MgCl2 (P-3m1): theory against experiment

Volume. Calculations give 26.52 Å³/atom with DFT (PBE). Measurements give 22.68 Å³/atom (diffraction).